compound, symmetry, system, method, remark, result, experiment
manganese phosphide, "Cmcm, no. 63", -, HSE06 hybrid DFT, -, lowest optical phonon at the zone centre (negative if imaginary) -218.2 cm⁻¹, -
BeCd3Se4, "R3m, no. 160", -, SOGGA, doubtful: it includes the strain energy of another functional's geometry, formation energy -0.48 eV/atom, -
In3Ga3Sb4As2, "P3m1, no. 156", -, r2SCAN0, -, calculated band gap 0.49 eV, -
ReSSe, "P-3m1, no. 164", -, r2SCAN+rVV10, -, volume 18.7 Å³/atom, -
Ta3Ru, "Pm-3n, no. 223", -, DFT (PBEsol), -, volume 16.6 Å³/atom, -
AlB2N3, "P6_3mc, no. 186", -1.5% (0001) biaxial strain, r2SCAN meta-GGA, -, volume 7.2 Å³/atom, -
La2O3, P-3m1, at 8 GPa, PET-OMat-S (machine-learned potential), -, volume 15.5 Å³/atom, La2O3 (Ia-3) at ambient pressure: volume = 18.62 Å³/atom (diffraction)
CaFe3ZnAl, P2/m, -, PET-OMat-S (machine-learned potential), -, volume 15.9 Å³/atom, -
RbGaGeBrCl5, "P1, no. 1", -, MACE-MPA-0 (machine-learned potential), -, shear modulus (Hill average) 5.27 GPa; Young's modulus (Hill average) 13.95 GPa; highest zone-centre vibration of the computed cell 280.2 cm⁻¹; Poisson's ratio (Hill average) 0.324; longitudinal speed of sound in a polycrystal 2.727 km/s; transverse speed of sound in a polycrystal 1.393 km/s, -
W2VMoC4, "R3m, no. 160", -, WC, doubtful: it includes the strain energy of another functional's geometry, formation energy -0.04 eV/atom, -
SrLa2AlC, "P4/mmm, no. 123", -, r2SCAN+D4, -, density of states within about 0.2 eV of the Fermi level 1.106 states/eV per atom, -
ZnTe, P6422, -1.2% biaxial strain in the (11-20) plane, bond-order (force field), doubtful: it relaxed to a cell whose proportions differ from the given one's by over 8%, lowest optical phonon at the zone centre (negative if imaginary) 30.31 cm⁻¹, -
BaSrHf2O6, "R3, no. 146", -, HSE06+BSE, -, refractive index at 589 nm with excitons 2.031, -
LiSrRhF6, P312, -, AM05, -, volume 14.1 Å³/atom, -
Rb2NaMgF6, "Fm-3m, no. 225", -, PET-MAD-S 1.6 (machine-learned potential), -, formation energy -2.97 eV/atom, -
Ti5Ga, "Cmmm, no. 65", -, MACE-MPA-0 (machine-learned potential), -, volume 16.7 Å³/atom, -
ScSeO, "Cmce, no. 64", -, DFT (PBEsol), -, density of states within about 0.4 eV of the Fermi level 0.181 states/eV per atom, -
Ag2SbS3, "Imm2, no. 44", -, HSEsol, doubtful: it relaxed to a cell whose proportions differ from the given one's by over 8%, lowest optical phonon at the zone centre (negative if imaginary) 39.05 cm⁻¹, -
CdZn2S2Se, "R3m, no. 160", -, M06-SX, -, calculated band gap 1.84 eV, -
TiMo, "Imma, no. 74", -, DFT (PBEsol), without LO-TO splitting, highest zone-center phonon frequency 272 cm-1, -
Ta3MoAu2, "Amm2, no. 38", -, r2SCAN meta-GGA, -, formation energy -0.07 eV/atom, -
ZrTaAu, P4/nmm, -, HSE06 hybrid DFT, -, volume 19.2 Å³/atom, -
Ge2Si, "P3m1, no. 156", -, CAM-B3LYP, -, calculated band gap 3.63 eV, -
Cu3Sn4, "C2/m, no. 12", -, PET-OMat-S (machine-learned potential), -, formation energy 0.00 eV/atom, -